Computed values

ordered Zr$_2$Sn$_{0.5}$Ge$_{0.5}$ (Imma); r²SCAN; cell volume per atom 21.6 Å³/atom
Sn$_2$GePb$_5$ (Cmm2); SCAN+rVV10; cell volume per atom 36.2 Å³/atom
LaCuGa (C2/m); PBEsol; cell volume per atom 20.5 Å³/atom
MnReAl$_{10}$ (Imm2); HSE06; cell volume per atom 14.4 Å³/atom
TaRh$_2$Ru (P4/mmm); r²SCAN; cell volume per atom 14.4 Å³/atom
Li4AgBr5 (R3m); PBEsol; cell volume per atom 25.4 Å³/atom
Sr$_2$Ir (Fm$\bar{3}$m); rev-vdW-DF2; cell volume per atom 31.0 Å³/atom
Ag2MgSiS3Se (Cm); LDA; cell volume per atom 21.3 Å³/atom
TiSe$_2$ (Pbcn), -0.8% equibiaxial strain in (001); GFN1-xTB (tight binding) (remark: doubtful: it relaxed to a cell whose proportions differ from the given one's by over 8%); cell volume per atom 19.7 Å³/atom [experiment: unstrained TiSe2 (P-3m1): volume = 21.80 Å³/atom (diffraction)]
Y$_2$Ag$_2$SeS$_3$ (Cm); HSE06; cell volume per atom 24.4 Å³/atom
ordered Si$_{0.5}$Ge$_{0.5}$ (P2$_1$); GFN1-xTB (tight binding); cell volume per atom 21.3 Å³/atom
HfZr3Ta2N6 (C2); PET-OMAD-S (machine-learned potential); cell volume per atom 11.2 Å³/atom